Compound, Space group, System, Functional, Remark, Result, observed
PbLa3W6O24, P1, -, HSE, -, magnetic moment per atom 0.0 μB per atom, -
CuGa3As2Te2, P-4m2, -, r2SCAN+rVV10, -, B_0 66 GPa, -
Nb15MoCo16Ge12Si4, I-43m, -, r²SCAN, -, G 110 GPa; modulus of elasticity 278 GPa, -
Ag7Bi8As9, P21/m, -, r2SCAN+rVV10, -, density ρ 8.81 g/cm³; energy relative to competing phases 38 meV atom⁻¹; E_coh per atom 2.91 eV/atom; electronic DOS g(E_F) 0.16 per eV per atom, -
Co₂OsGe₄Te₂, "P2₁/c, #14", -, r²SCAN, -, G 73 GPa; modulus of elasticity 179 GPa, -
Cd₂Al₂O₅, "Cc, #9", "gap: HSE06, wavelength: 589, thickness: 500", r²SCAN, -, theoretical Kane energy E_P of the lowest direct interband transition 0.00 eV, -
Zn₄S₃Cl₂, "I-4m2, #119", -, r2SCAN+rVV10, -, heat of formation -1.1 eV/atom, -
LuPd (111), "Cmcm, #63", -, r2SCAN+rVV10, -, γ_surf 1.4 J m-2, -
HgCd₄ZnTe₂Se₄, "P1, #1", -, r2SCAN+rVV10, -, heat of formation -0.6 eV/atom, -
AgHg₃InTeS₄, "P1, #1", "neutral Ag vacancy defect, silver chemical potential at its upper limit", r2SCAN+rVV10, -, defect formation energy 1.0 eV, -
Rb₁₅Ga(BF₄)Br₉Cl₆, "R3m, #160", -, r2SCAN+rVV10, -, cell volume per atom 34 A^3/atom, -
Ta₄VO₅(AsO₄)₅, "P4/n, #85", -, r2SCAN+D4, -, B_0 77 GPa, -
Sc₃Zr₄Ir₄Cu₃Sn₃Sb₄ (31-1), "C2, #5", -, r²SCAN, may be polar, γ_surf 1.6 J m-2, -
RuIr₈(NH₃)₂(AsS)₈(S₂), "P2₁/c, #14", -, HSE, -, theoretical E_gap 1.4 eV, -
Pd2Cu3Hg2, Cmmm, (010) surface, RPBE, "on (010), next to Hg", dissociative adsorption barrier of gas-phase O₂ (RPBE) 1.16 eV; transition-state energy E_TS for dissociative adsorption of O₂ with the RPBE functional 1.16 eV; RPBE energy of O₂ fragments coadsorbed on neighboring sites 0.46 eV, -
vacancy-ordered double perovskite cesium hexaiodotitanate (111), -, -, r²SCAN, -, ionization potential 5.7 eV, -
NaSr₃Be₃(BO₃)₃F₄, "R3m, #160", -, r²SCAN, -, cell volume per atom 12 A^3/atom, "volume 11.38 Å³/atom (93 K, diffraction)"
Y₁₅ThN₁₆, "Im-3m, #229", -, r²SCAN, -, E_surf for the lowest-energy termination of the most easily formed face 1.09 J m-2; electron work function for the energetically most favorable surface orientation and termination 1.91 eV, -
CaRhO3, Pnma, -, r²SCAN, -, cell volume per atom 11 A^3/atom, -
PtRuP₈F₂₄, "R3m, #160", -, HSE06+D3, -, theoretical E_gap 2.3 eV, -
ThNi₇ (0001), "P-3m1, #164", -, r²SCAN, -, γ_surf 2.1 J m-2, -
Al₂SbAsO₈, "P2, #3", -, r2SCAN+rVV10, -, magnetic moment per atom 0.0 μB per atom, -
KAg₂₃Ni₇InF₄₈, "P-1, #2", -, r2SCAN+U, -, G 15 GPa; modulus of elasticity 41 GPa, -
CdF₂·2H₂O (111), "C222₁, #20", -, r2SCAN+rVV10, -, γ_surf 0.4 J m-2, -